## Co5 Mo2 Ni4 W1 (#25), under 6 GPa
r2SCAN results
average volume per atom: 11.2 Å³ per atom

## ScTe2 (Immm)
PBEsol results
average volume per atom: 25.9 Å³ per atom

## Na2 S1 Se3 Ta2 (#156)
PBEsol results
average volume per atom: 19.2 Å³ per atom

## Mn4 Ni1 Ta5 (#123)
r2SCAN results
average volume per atom: 14.2 Å³ per atom

## Ga3 Nb2 (#2)
r2SCAN results
average volume per atom: 16.4 Å³ per atom

## S1 Se2 Te3 Zn6 (#6), biaxially strained by -1.5% in the (001) plane
PET-OMat-S (machine-learned potential) results
average volume per atom: 25.3 Å³ per atom

## Ba2PdNiSb2 (P-6m2), +1.2% biaxial strain in the (0001) plane
PBEsol results
average volume per atom: 28.5 Å³ per atom

## ScAgS2O8 (C2/m)
MACE-MPA-0 (machine-learned potential) results
average volume per atom: 15.3 Å³ per atom

## Al1 Co1 Cu1 Mn1 (#216)
HSE12s results
average volume per atom: 13.7 Å³ per atom

## Al6 Ga1 N8 Sc1 (#156), ε_[0001] = +2.4%, uniaxial
PBEsol results
average volume per atom: 11.2 Å³ per atom

## Pd2Cu13 (P-1), +1.5% biaxial strain in the (001) plane
PBEsol results
average volume per atom: 11.9 Å³ per atom

## Pt1 Sn1 U1 (#216)
PBEsol results
average volume per atom: 23.6 Å³ per atom
experiment: volume = 24.14 Å³/atom (diffraction)

## Co1 P2 Ru1 (#11)
MACE-MPA-0 (machine-learned potential) results
average volume per atom: 12.7 Å³ per atom

## CdMgSTe (I-4m2)
PBEsol results
average volume per atom: 22.6 Å³ per atom

## Al2 As3 In2 N1 (#25), ε_[001] = -1%, uniaxial
GFN1-xTB (tight binding) results
remark: doubtful: it relaxed to a cell whose proportions differ from the given one's by over 8%
average volume per atom: 20.2 Å³ per atom

## Mo1 Pt1 W2 (#166)
MACE-MPA-0 (machine-learned potential) results
average volume per atom: 16.0 Å³ per atom